1. C6H6O4 in P21: SevenNet-0+D3(BJ) (machine-learned potential) volume 9.5 Å³/atom [experimental value: volume 9.73 Å³/atom (173 K, diffraction)]
2. tetragonal cesium gold fluoride (CsAuF4) in P4/mmm, no. 123: SevenNet-0 (machine-learned potential) volume 21.3 Å³/atom
3. Ta3W2Ru3 in Imm2: DFT-r2SCAN volume 15.9 Å³/atom
4. trigonal ordered La3MnIn0.5Ga0.5S7 in P3, no. 143, spins ferromagnetic: HISS volume 23.5 Å³/atom
5. CdMgSTe in I-4m2, at 4 GPa: DFT-r2SCAN volume 22.1 Å³/atom
6. Li8SnGeO8 in Amm2: LDA+U volume 9.8 Å³/atom
7. monoclinic Al4NP2Sb in Pm, no. 6, Pm order with 46% unlike pairs: DFT-PBEsol volume 19.0 Å³/atom
8. HfTaSiGe in P21/m: PET-OMat-S (machine-learned potential) volume 16.9 Å³/atom
9. rhombohedral CdGeO3 in R-3c, no. 167, at 10 GPa: DFT (LDA) volume 9.8 Å³/atom [experimental value: CdGeO3 (C2/c) at ambient pressure: volume 13.41 Å³/atom (diffraction)]
10. trigonal Sb4TeSe3Cl4 in P3m1, no. 156: HSE06+D3 volume 30.1 Å³/atom
11. rhombohedral palladium cobalt copper oxide (Pd4CoCu3O8) in R-3m, no. 166: DFT-PBEsol volume 10.7 Å³/atom
12. L10 RhV, at 3 GPa: DFT-PBEsol volume 13.0 Å³/atom [experimental value: RhV (P4/mmm) at ambient pressure: volume 13.58 Å³/atom (diffraction)]
13. tetragonal LaAu4Al3 intermetallic in P4/mmm, no. 123: HISS volume 20.0 Å³/atom
14. trigonal ordered WZrS2.5Se1.5 in P3m1, no. 156: r2SCAN+rVV10 volume 21.5 Å³/atom
15. tetragonal ordered LaInO2I1.5Br0.5 in I4mm, no. 107: HSE06+D3 volume 24.2 Å³/atom
16. monoclinic ruthenium palladium nickel silicide (RuPd2NiSi4) in Pm, no. 6: PET-MAD-S 1.6 (machine-learned potential) volume 13.7 Å³/atom
17. orthorhombic C7H9N in Fdd2, no. 43: PET-OMat-S+D3(BJ) (machine-learned potential) volume 9.0 Å³/atom [experimental value: volume 9.48 Å³/atom (120 K, diffraction)]
18. rhombohedral magnesium aluminum oxide (Mg3Al2O6) in R3m, no. 160: HSEsol volume 10.2 Å³/atom
19. cubic barium zirconium oxide (Ba6ZrO8) in Fm-3m, no. 225: WC volume 20.5 Å³/atom
20. V4Pd4AgAu3 in C2, +0.5% biaxial strain in the (001) plane: DFT-PBEsol (remark: doubtful) volume 14.7 Å³/atom
21. monoclinic Sn3GeSi8 in Cm, no. 8, -0.75% uniaxial strain along [001]: DFT-r2SCAN volume 25.2 Å³/atom
22. monoclinic Ga2In3NAs4 in Cm, no. 8: DFT-PBEsol volume 22.9 Å³/atom
23. RuO4 in C2/c, +2% biaxial strain in the (001) plane: HSE06+D3 volume 16.9 Å³/atom
24. trigonal MnBa3Sb2O6 in P-3m1, no. 164, at 9 GPa: DFT-PBEsol volume 15.2 Å³/atom